Computed values

Pb2SSe (R-3m) by DFT-PBE => volume 28.5 Å³ per atom
ordered Mg$_{0.75}$Cd$_{0.25}$O (Pm$\bar{3}$m, No. 221) by DFT-PBE => volume 11.0 Å³ per atom
TlInGeCl3I3 (R3m) by rev-vdW-DF2 => volume 32.4 Å³ per atom
TaHg$_{3}$ (Pm$\bar{3}$m, No. 221) by SevenNet-0 (machine-learned potential) => volume 20.8 Å³ per atom
Li$_{3}$SbS$_{4}$ (I$\bar{4}$3m, No. 217) by AM05 => volume 19.8 Å³ per atom
Cr3Ge (Pm-3m), -0.75% biaxial strain in the (111) plane by DFT-PBE => volume 12.2 Å³ per atom
HfTa$_{2}$Nb$_{2}$N$_{5}$ (I4mm, No. 107) by MACE-MPA-0 (machine-learned potential) => volume 11.2 Å³ per atom
Zn$_{7}$S$_{4}$Se$_{3}$ (R3m, No. 160), under biaxial strain of +0.8% in the (0001) plane by DFT-r2SCAN => volume 21.1 Å³ per atom
ordered MgSn$_{0.5}$Si$_{0.5}$N$_{2}$ (I$\bar{4}$, No. 82) by PET-OMAD-S (machine-learned potential) => volume 12.2 Å³ per atom
SnSi4C5 (P3m1), -3% uniaxial strain along [1-100] by PET-MAD-S 1.6 (machine-learned potential) => volume 11.3 Å³ per atom
RuNi$_{3}$Si$_{4}$ (Pm, No. 6) by r2SCAN+rVV10 => volume 12.2 Å³ per atom
TiSnO4 (Cmmm) by MACE-MPA-0 (machine-learned potential) => volume 11.6 Å³ per atom
FeCoGeSi (P2$_{1}$, No. 4), under biaxial strain of +0.5% in the (001) plane by DFT-PBE => volume 11.9 Å³ per atom
Ga$_{2}$Al$_{2}$N$_{3}$As (P3m1, No. 156), under uniaxial strain of -1% in the [11$\bar{2}$0] direction by PBE+D4 => volume 13.2 Å³ per atom
Sr$_{2}$IrNiO$_{6}$ (I4/m, No. 87), at 4 GPa by DFT-PBE => volume 12.1 Å³ per atom
wurtzite ZnS, under uniaxial strain of -1.5% in the [1$\bar{1}$00] direction by PET-OMAD-S (machine-learned potential) => volume 19.1 Å³ per atom [experiment: unstrained ZnS (P63mc): volume 19.81 Å³/atom (diffraction)]